Simulation summary

r2SCAN gives orthorhombic Al1 Ca2 Ge2 in Immm a volume of 22.9 Å³/atom. r2SCAN gives monoclinic Nb2 Ta5 W5 in C2/m a volume of 16.9 Å³/atom. r2SCAN+rVV10 predicts that tetragonal Bi1 Ce2 Te1 in P4/mmm has a volume of 34.2 Å³/atom. r2SCAN predicts that Ba2ZnReO6 in Fm-3m has a volume of 13.3 Å³/atom. r2SCAN predicts that Sc4GeSe3 in I4/mmm has a volume of 20.5 Å³/atom. r2SCAN+rVV10 gives NaCuHf2Se5 in Cmcm a volume of 23.0 Å³/atom. When it is measured, the volume is 23.10 Å³/atom (diffraction). r2SCAN+rVV10 gives rhombohedral Au4 K2 Sr1 in R$\bar{3}$m a volume of 33.5 Å³/atom. r2SCAN predicts that tetragonal ordered Ni$_3$Sn$_{0.5}$Si$_{0.5}$ in P4/mmm has a volume of 11.5 Å³/atom. r2SCAN+D3 predicts that monoclinic Ta2 Te3 in C2/m has a volume of 26.3 Å³/atom. When Ta2 Te3 (C2/m) is measured, the volume is 25.83 Å³/atom (diffraction). r2SCAN predicts that SmBi3O6 in R-3 has a volume of 17.8 Å³/atom. r2SCAN gives tetradymite (Bi$_2$Te$_2$S) a volume of 33.3 Å³/atom. In experiments on it, the volume is 32.29 Å³/atom (diffraction). r2SCAN gives rhombohedral Cd1 Pb1 Pd3 S2 in R$\bar{3}$m a volume of 19.8 Å³/atom. r2SCAN predicts that rhombohedral Li2 Ni1 O8 Sn3 in R$\bar{3}$m has a volume of 11.8 Å³/atom. r2SCAN gives SrAl2Te4 in P4/nbm a volume of 33.8 Å³/atom. r2SCAN predicts that ErCd3 in Cmcm has a volume of 22.8 Å³/atom. r2SCAN predicts that orthorhombic O5 Pa1 Sb1 in Pmma has a volume of 14.2 Å³/atom. rev-vdW-DF2 gives 1T-TiS2 in P-3m1 a volume of 18.8 Å³/atom. Experiment gives it a volume of 18.96 Å³/atom (diffraction). r2SCAN predicts that Pt8Te in I4/mmm has a volume of 16.0 Å³/atom. r2SCAN gives orthorhombic Ge1 Pd3 Sr4 in Amm2 a volume of 28.3 Å³/atom. HSE06 predicts that triclinic O12 Te3 W1 in P$\bar{1}$ has a volume of 11.9 Å³/atom. r2SCAN predicts that orthorhombic B3 Mn8 Si2 in Pmmn has a volume of 10.8 Å³/atom. r2SCAN predicts that rhombohedral Hg1 P1 in R$\bar{3}$m has a volume of 24.2 Å³/atom. r2SCAN predicts that trigonal Cs24 O48 Pr7 Sb16 Y1 in P$\bar{3}$m1 has a volume of 23.2 Å³/atom. r2SCAN predicts that tetragonal Ni1 Si1 Th1 in I4$_1$md has a volume of 19.4 Å³/atom. PBEsol gives Hf15Ge16Sb in Cm a volume of 18.1 Å³/atom. r2SCAN predicts that cubic Be4 Mg1 Pt1 in F$\bar{4}$3m has a volume of 10.2 Å³/atom. r2SCAN predicts that rhombohedral La1 N2 Zr1 in R$\bar{3}$m has a volume of 14.6 Å³/atom. r2SCAN+rVV10 gives orthorhombic La5 Pb2 Sn2 in Cmce a volume of 33.7 Å³/atom. r2SCAN+rVV10 gives cubic Ag3 Nb1 Te4 in P$\bar{4}$3m a volume of 31.9 Å³/atom. r2SCAN gives SmZn2Ga2 in I4/mmm a volume of 18.3 Å³/atom. r2SCAN+rVV10 predicts that AgZn3GaS5 in P1 has a volume of 20.1 Å³/atom. r2SCAN+rVV10 predicts that monoclinic Cl1 Cr1 O4 Sm1 in C2/m has a volume of 16.6 Å³/atom.